Volume: calculated and measured

Yb2(C2O4)(HPO3)2·4H2O (P-1)
- calculated, DFT (r2SCAN): 10.09 Å³/atom
- lab: 10.27 Å³/atom (293 K, diffraction)

NH4Li(NH3)4PNH2S3·NH3 (P-1)
- calculated, r2SCAN+rVV10: 9.4 Å³/atom
- lab: 9.97 Å³/atom (diffraction)

C6H18N8O6S2 (P-1)
- calculated, SevenNet-0+D3(BJ) (machine-learned potential): 9.175 Å³/atom
- calculated, MACE-MPA-0+D3(BJ) (machine-learned potential): 9.528 Å³/atom
- calculated, HSE06+D3: 9.099 Å³/atom
- calculated, r2SCAN+rVV10: 8.84 Å³/atom
- calculated, r2SCAN+D3(BJ): 8.922 Å³/atom
- calculated, rVV10: 9.095 Å³/atom
- lab: 9.19 Å³/atom (100 K, diffraction)

TiNBr (Pmmn)
- calculated, DFT (PBE): 21.12 Å³/atom
- lab: 18.26 Å³/atom (diffraction)

Sr2Fe2F10·H2O (Cmce)
- calculated, r2SCAN+U: 12.34 Å³/atom
- lab: 12.35 Å³/atom (diffraction)

C22H8F8 (P-1)
- calculated, r2SCAN+rVV10: 10.16 Å³/atom
- lab: 10.79 Å³/atom (120 K, diffraction)

BaCu8As4 (I4/m)
- calculated, DFT (PBE): 16.94 Å³/atom
- calculated, r2SCAN+rVV10: 16.21 Å³/atom
- calculated, DFT (r2SCAN): 16.48 Å³/atom
- lab: 16.69 Å³/atom (diffraction)

CeB2C2 (P4/mbm)
- calculated, PET-OMat-S (machine-learned potential): 10.84 Å³/atom
- calculated, r2SCAN+rVV10: 10.9 Å³/atom
- calculated, DFT (r2SCAN): 11 Å³/atom
- calculated, DFT (PBE): 10.89 Å³/atom
- calculated, DFT (PBEsol): 10.52 Å³/atom
- calculated, SevenNet-0 (machine-learned potential): 10.81 Å³/atom
- lab: 11.22 Å³/atom (diffraction)

Tb2Cu(SO4)2(TeO3)2 (P-1)
- calculated, DFT (r2SCAN): 13.4 Å³/atom
- calculated, r2SCAN+U: 13.42 Å³/atom
- lab: 13.54 Å³/atom (298 K, diffraction)

α-GaAsO4
- calculated, hybrid DFT (HSE06): 14.31 Å³/atom
- calculated, MACE-MPA-0 (machine-learned potential): 15.14 Å³/atom
- calculated, r2SCAN+rVV10: 13.28 Å³/atom
- calculated, DFT (PBE): 14.64 Å³/atom
- calculated, SevenNet-0 (machine-learned potential): 14.6 Å³/atom
- calculated, SevenNet-l3i5 (machine-learned potential): 14.62 Å³/atom
- lab: 13.63 Å³/atom (293 K, diffraction)
- lab: 13.61 Å³/atom (173 K, diffraction)

CaRh3B2 (P6/mmm)
- calculated, DFT (r2SCAN): 13 Å³/atom
- calculated, DFT (PBE): 13.22 Å³/atom
- lab: 12.98 Å³/atom (diffraction)

C3H5Cl3MnN2 (C2/c)
- calculated, r2SCAN+rVV10: 13.03 Å³/atom
- lab: 13.42 Å³/atom (100 K, diffraction)

Li8SnO6 (R-3)
- calculated, DFT (LDA): 8.571 Å³/atom
- calculated, DFT (PBE): 9 Å³/atom
- calculated, DFT (r2SCAN): 8.68 Å³/atom
- calculated, PET-OMat-S+D3(BJ) (machine-learned potential): 8.58 Å³/atom
- calculated, DFT (PBEsol): 8.753 Å³/atom
- calculated, rigid-ion Morse (force field): 8.922 Å³/atom
- calculated, hybrid DFT (HSE06): 8.64 Å³/atom
- calculated, PET-OMat-S (machine-learned potential): 9.007 Å³/atom
- lab: 8.77 Å³/atom (diffraction)

C16H18Cu4I4N6 (P-1)
- calculated, r2SCAN+rVV10: 12.29 Å³/atom
- lab: 12.90 Å³/atom (223 K, diffraction)

C8H10I2 (C2/c)
- calculated, r2SCAN+rVV10: 12.16 Å³/atom
- lab: 13.17 Å³/atom (293 K, diffraction)

C2H7NS (Cc)
- calculated, HSE06+D3: 9.386 Å³/atom
- calculated, r2SCAN+D3(BJ): 9.329 Å³/atom
- calculated, PET-OMat-S+D3(BJ) (machine-learned potential): 9.31 Å³/atom
- calculated, r2SCAN+rVV10: 9.318 Å³/atom
- calculated, rVV10: 9.374 Å³/atom
- lab: 9.54 Å³/atom (193 K, diffraction)